Within HSE06 hybrid DFT, TiAgCu₄ (No. 216) is found to have a mean atomic volume of 13.5 Å^3/atom. LiNa₂BiCl₆ (No. 146) was studied in r2SCAN meta-GGA, where its mean atomic volume equals 25.2 Å^3/atom. Within rVV10, Hf₂VS₂Se₃Te (No. 8) is found to have a mean atomic volume of 24.1 Å^3/atom. Ta₂Ru (No. 139) was studied in SevenNet-l3i5 (machine-learned potential), where its mean atomic volume equals 16.8 Å^3/atom. Rb₂LiRhF₆ (No. 225) was studied in optB88-vdW, where its mean atomic volume equals 14.1 Å^3/atom. A15 Mo₃Pt was studied in TM, where its mean atomic volume equals 15.4 Å^3/atom. Measurements on it find a volume of 15.50 Å³/atom (diffraction). PdAl (No. 198) ((001) in-plane biaxial strain of +1%) was studied in r2SCAN meta-GGA, where its mean atomic volume equals 14.6 Å^3/atom. TaNb₂Rh₃ (No. 123) was studied in MACE-MPA-0 (machine-learned potential), where its mean atomic volume equals 16.0 Å^3/atom. Within PET-OMAD-S (machine-learned potential), InBNP (No. 156) is found to have a mean atomic volume of 13.7 Å^3/atom. Within r2SCAN-L, BeHgMg2S4 (R3m) is found to have a mean atomic volume of 21.2 Å^3/atom. Within r2SCAN+SOC, Y₃ScIr₄ (No. 123) is found to have a mean atomic volume of 19.0 Å^3/atom. Within PET-MAD-S 1.6 (machine-learned potential), La₂ZnAl₃ (No. 166) is found to have a mean atomic volume of 22.0 Å^3/atom. Within r2SCAN+SOC, Cs₂PbF₂At₂ (No. 139) (under 1.5 GPa) is found to have a mean atomic volume of 33.3 Å^3/atom. Mg6In2N (Fm-3m) was studied in DFT-LDA, where its mean atomic volume equals 18.6 Å^3/atom. Within r2SCAN meta-GGA, TlBiSTe (No. 160) is found to have a mean atomic volume of 31.5 Å^3/atom. Lu₂CN₂O₂ (No. 194) was studied in PET-MAD-S 1.6 (machine-learned potential), where its mean atomic volume equals 13.1 Å^3/atom.